Simulation summary

formula, symmetry, case, method, atomic volume [Å^3/atom], observed
AgLuZn, P-62m, -, HISS, 20, -
TaW2MoAs4, Pmm2, -, r2SCAN, 16, -
Ta2Nb4Mo3W3, I4/mmm, -, r²SCAN+SOC, 17, -
Au6AgPd, Cmmm, -, r2SCAN, 17, -
PbSe2, I4/mcm, -, MACE-MPA-0 (machine-learned potential), 27, -
PtPdSe4, C2/m, -1.5% biaxial strain parallel to (100), r²SCAN+D3(BJ)-ATM, 20, -
La3PdAl3Si2, P-62m, -, LAK, 23, -
Mg2GeO4, Imma, pressurized to 12 GPa, PBEsol, 10, Mg2GeO4 (Fd-3m) at ambient pressure: volume = 10.01 Å³/atom (diffraction)
MnGaAl2, I4/mmm, -, PBEsol, 14, -
Fr4AgAu3S4, C2/m, -, PBEsol, 34, -
InCu, P63/mmc, pressurized to 10 GPa, PET-MAD-S 1.6 (machine-learned potential), 17, -
antifluorite Li2O, -, -, r2SCAN, 8, volume = 8.23 Å³/atom (diffraction)
K3TeH, Pm-3m, -, WC, 29, -
PtCu2, I4/mmm, -, optB88-vdW, 13, -
K2CdBr4, C2/m, -, HSE06, 33, -
La2PdSi3, Pmm2, +1% biaxial strain parallel to (001), HSE06, 22, -
Cu3AsS4, P-43m, uniaxially strained by -1% along [110], r2SCAN, 18, unstrained Cu3AsS4 (Pmn21): volume = 18.37 Å³/atom (diffraction)
HfTa2, P6/mmm, -, HSE06, 20, -
TiIn6, Fm-3m, -, r²SCAN+D3(BJ)-ATM, 24, -
Ca2Pd2Sn, Immm, -, MACE-MPA-0 (machine-learned potential), 23, -
SrSnSeTe, Pmm2, -, OFR2, 32, -
SrCa2Sb2, P-3m1, -, PBEsol, 35, -
Ti2WMoS2Se6, Pmm2, +2% biaxial strain parallel to (010), HSE06+D3(BJ), 20, -
Sr2CuZnO4, P4/mmm, +1% biaxial strain in the (001) plane, r²SCAN+D4, 16, -